{"formula": "FePb2", "sg": "P42/mnm, no. 136", "xc": "AM05+SOC", "remark": "not the ground state", "magnetic moment [μB/atom]": 0.52}
{"formula": "linzhiite (iron disilicide)", "xc": "r2SCAN", "average volume per atom [Å³/atom]": 12.2, "observed": "volume 12.88 Å³/atom (diffraction)"}
{"formula": "LiIn2PS2", "sg": "I-4m2", "xc": "LAK", "remark": "doubtful: it includes the strain energy of another functional's geometry", "formation energy from the elements [eV per atom]": -0.98}
{"formula": "Ag2ZnSiSSe3", "sg": "Cm, no. 8", "xc": "PET-OMat-S (machine-learned potential)", "G_H [GPa]": 19.72, "E_VRH [GPa]": 52.62, "Poisson's ratio ν_H in the Hill approximation": 0.334, "polycrystalline P-wave velocity [km s⁻¹]": 3.977, "v_t (polycrystal) [km s⁻¹]": 1.984, "θ_D from elastic constants [K]": 229.9}
{"formula": "Tl2PdHgF6", "sg": "C2/m, no. 12", "xc": "PBEsol", "average volume per atom [Å³/atom]": 17.4}
{"formula": "GaAsS3Se", "sg": "P1, no. 1", "xc": "SevenNet-l3i5 (machine-learned potential)", "average volume per atom [Å³/atom]": 26.5}
{"formula": "CaMgTe2", "sg": "R-3m, no. 166", "case": "biaxially strained by -3.6% in the (0001) plane, cell otherwise fixed", "xc": "ωB97X", "theoretical band gap [eV]": 6.54}
{"formula": "NbRu5Si4", "sg": "P4/mmm, no. 123", "xc": "HSE06", "theoretical band gap [eV]": 0.00}
{"formula": "Sn4SSeTe2", "sg": "R-3m, no. 166", "case": "at 1.5 GPa", "xc": "LDA", "average volume per atom [Å³/atom]": 27.0}
{"formula": "Li2LaGaO4", "sg": "I-42m, no. 121", "xc": "HSE06", "wavenumber of the lowest-lying optical phonon at the Brillouin zone centre (negative if imaginary) [1/cm]": 159.5}
{"formula": "tetragonal silicon disulfide", "sg": "I-42d, no. 122", "xc": "CAM-B3LYP", "theoretical band gap [eV]": 6.98}
{"formula": "TaPd6Sn", "sg": "P4/mmm, no. 123", "xc": "r2SCAN", "theoretical band gap [eV]": 0.00}
{"formula": "CuSn2", "sg": "Fm-3m", "xc": "r²SCAN+rVV10", "formation energy from the elements [eV per atom]": 0.07}
{"formula": "Hg3Zn4S7", "sg": "I-4m2, no. 119", "xc": "HSE06", "theoretical minimum direct energy gap [eV]": 1.752}
{"formula": "Sn2GeSi9", "sg": "P3m1, no. 156", "case": "uniaxial [0001] strain of +1.2%", "xc": "r2SCAN", "wavenumber of the lowest-lying optical phonon at the Brillouin zone centre (negative if imaginary) [1/cm]": 42.45}
{"formula": "Zn3CdO8", "sg": "R-3", "xc": "PBEsol", "formation energy from the elements [eV per atom]": -0.72}
{"formula": "CuIn4", "sg": "Pm-3m, no. 221", "xc": "r²SCAN-L", "formation energy from the elements [eV per atom]": 0.11}
{"formula": "MoAu5", "sg": "Cmmm, no. 65", "xc": "PBEsol", "remark": "not the ground state", "K_0 [GPa]": 174}
{"formula": "SiGe2", "sg": "Imm2, no. 44", "xc": "GFN1-xTB (tight binding)", "remark": "without LO-TO splitting", "top zone-centre optical mode [1/cm]": 323}
{"formula": "Sn3Si7", "sg": "I-4m2", "case": "at 0.5 GPa", "xc": "HISS", "remark": "doubtful", "theoretical band gap [eV]": 0.25}
{"formula": "Sr2AuGa3", "sg": "P-6m2, no. 187", "xc": "MS-PBEl", "density of states within about 0.2 eV of the Fermi energy [states/eV per atom]": 0.694}
{"formula": "CuZn2GaTe4", "sg": "I-42m", "case": "+1.6% biaxial strain in the (100) plane, other dimensions held", "xc": "MACE-MPA-0 (machine-learned potential)", "wavenumber of the lowest-lying optical phonon at the Brillouin zone centre (negative if imaginary) [1/cm]": 57.16}
{"formula": "VRh2Pd", "sg": "P4/mmm", "xc": "PBEsol", "average volume per atom [Å³/atom]": 13.5}
{"formula": "MgSc4Zr", "sg": "P4/mmm, no. 123", "xc": "HSE06", "average volume per atom [Å³/atom]": 24.2}